Simulation summary

[PBEsol] tetragonal C3Si (space group P-4m2), (001)-plane biaxial strain: +2%, cell clamped out of plane: static dielectric constant κ = 8.8
[PBE] orthorhombic BC2P (space group P2221), -3.6% uniaxial deformation along [100]: d_max from C to its first coordination shell = 1.832 Å, ⟨ε_⊥⟩ = 0.705 %
[PBE+U] orthorhombic V5BO9 (space group Cmc21): volume per atom = 13.7 Å³ per atom
[rVV10] TiPbSe2Te2, 2D sheet (remark: doubtful: it includes the strain energy of another functional's geometry): formation energy from the elements = -0.32 eV per atom
[SevenNet-0 (machine-learned potential)] tetragonal Gd2CdO4 (space group I4/mmm), at 4 gigapascals: volume per atom = 14.1 Å³ per atom
[PBE+U] Mn3Co2O5 (space group R-3m): total magnetic moment per atom = 1.97 μB/atom
[GLLB-SC] trigonal ordered MoSe0.5S1.5 (space group P3m1): conduction-band effective mass = 0.63 mₑ
[r2SCAN+D3(BJ)] rock-salt LaS: calculated electronic band gap = 0.00 eV [observed: band gap = 0 eV (a metal, no gap)]
[r2SCAN] tetragonal NiMn (space group P4/mmm), +1.5% uniaxial deformation along [001] (remark: doubtful): density of states N(E) averaged over approximately E_F ± 0.4 eV = 0.680 states/eV per atom
[PET-OMat-S (machine-learned potential)] Ti3Ru5RhAl3 (space group P4mm): C44 = 89.23 GPa
[PBE] cubic MgAgAuSn (space group F-43m): density of states N(E) averaged over approximately E_F ± 0.2 eV = 0.307 states/eV per atom
[PBE] monoclinic ordered Sn0.5Si0.5O2 (space group C2): directionally averaged hole effective mass (harmonic mean) = 2.023 mₑ
[PBEsol] orthorhombic Li2CoCl4 (space group Cmmm): largest local magnetic moment (spin contribution) = 2.475 μ_B [observed: ordered moment = 2.19 μB (low temperature orthorhombic, for Co, 3.5 K, neutron powder diffraction)]
[PBEsol] tetragonal Cu2PbGeS4 (space group I-4), biaxial ε_∥ = -2.4%, (001) plane: directionally averaged hole effective mass (harmonic mean) = 0.845 mₑ, energy difference ΔE with respect to the unstrained lattice = 4.596 meV/atom, average in-plane stress (tensile positive) = -1.494 GPa
[PBEsol] tetragonal ErNi2B2C (space group I4/mmm): formation energy from the elements = -0.52 eV per atom
[SevenNet-l3i5+D3(BJ) (machine-learned potential)] rhombohedral ordered InGa0.5Al0.5S3 (space group R3): minimum optical phonon frequency ω_min at the Γ point (imaginary modes negative) = 59.39 cm-1